GGA-PBEsol gives MnPt (Pmma) (remark: not the ground state) an average volume per atom of 14.5 Å^3/atom. As measured, MnPt (P4/mmm) has a volume of 13.79 Å³/atom (diffraction).

rev-vdW-DF2 gives ordered Ta0.75Nb0.25N (#187) an average volume per atom of 10.9 Å^3/atom.

HSE predicts that Ca2AgAl7 (P4mm) has an average volume per atom of 20.7 Å^3/atom.

r²SCAN gives Ge5Si (#119) (+1.6% equibiaxial strain in (001)) an average volume per atom of 22.8 Å^3/atom.